## Co3CuNi4 (P4mm, no. 99)
EAM (force field) results
average volume per atom: 11 Å3/atom

## SiC (silicon carbide) (P3m1, no. 156)
GFN1-xTB (tight binding) results
average volume per atom: 11 Å3/atom
lab value: SiC (R3m): volume = 10.33 Å³/atom (diffraction)

## FeNi (C2/m, no. 12), ε = +3% along [010], all other strain components zero
PW91 results
calculated E_gap: 0.0 eV

## C2Ge2Si3Sn (P3m1, no. 156)
LDA results
density of states within about 0.2 eV of the Fermi energy: 0.199 states/eV per atom

## As4BTaZn2 (I-4, no. 82)
PET-MAD-S 1.6 (machine-learned potential) results
softest optical mode frequency at q = 0 (negative if unstable): 71.64 1/cm

## Ag2C2MnO6 (P2_1/c, no. 14)
PBE+U results
E_form: -1.5 eV atom⁻¹

## GaInMgO4 (Imma, no. 74)
MACE-MPA-0 (machine-learned potential) results
B0: 143 GPa

## InBr3 (indium(III) bromide) (P-3m1, no. 164), external pressure of 12 GPa
PBEsol results
average volume per atom: 24 Å3/atom
lab value: InBr3 (C2/m) at ambient pressure: volume = 30.33 Å³/atom (diffraction)

## AlIn2GaO6 (R3)
PBE results
average volume per atom: 11 Å3/atom

## ScAlO3 (R3c), -2.4% uniaxial strain along [0001]
RPBE results
total energy per atom referenced to zero strain: 3.941 meV per atom
stress along the uniaxial loading direction (positive for tension): -5.146 GPa

## ClNNaTi (R3m, no. 160)
PBE results
remark: doubtful: it includes the strain energy of another functional's geometry
E_form: -1.2 eV atom⁻¹

## PdSi4Ti (Amm2, no. 38)
SevenNet-l3i5 (machine-learned potential) results
average volume per atom: 15 Å3/atom